Calculated properties

Formula; Symmetry; System; Method; Remark; Result; measured
cubic CsRb3I4; Pm-3m, no. 221; -; PET-OMAD-S (machine-learned potential); -; formation energy from the elements -1.61 eV/atom; -
CaCu5-type SrCu5; -; -; LDA; -; lowest zone-center optical phonon frequency (negative if imaginary) 84.57 cm⁻¹; -
body-centered cubic W; -; (001) in-plane biaxial strain of -3%; LDA; -; "electronic density of states near the Fermi level (within about 0.2 eV) 0.495 states/eV per atom; average vF 8.589 10⁵ m/s; ħω_p (directional average) 8.489 eV; ħω_p,ab 8.577 eV; Drude plasma frequency for light polarized along c 8.309 eV; product of resistivity and electron mean free path, averaged over directions 6.693 10⁻¹⁶ Ω m²"; "W (Im-3m): product of resistivity and mean free path = 10.1 10⁻¹⁶ Ω m² (film, by Fuchs' model, Fuchs-Sondheimer fit of resistivity against thickness); unstrained W (Im-3m): plasma energy = 7 eV (infrared surface-wave interferometry), plasma energy = 6.2 eV (295 K, Drude fit), plasma energy = 6.4 eV"
trigonal ScAl3N4; P3m1, no. 156; -; PBEsol; without LO-TO splitting; highest phonon wavenumber at q = 0 (without LO–TO splitting) 796 cm⁻¹; -